MnVSbO6 (Pbcn): theory against experiment

Volume
- calculated, r2SCAN+U: 11.03 Å³/atom
- expt.: 11.01 Å³/atom (diffraction)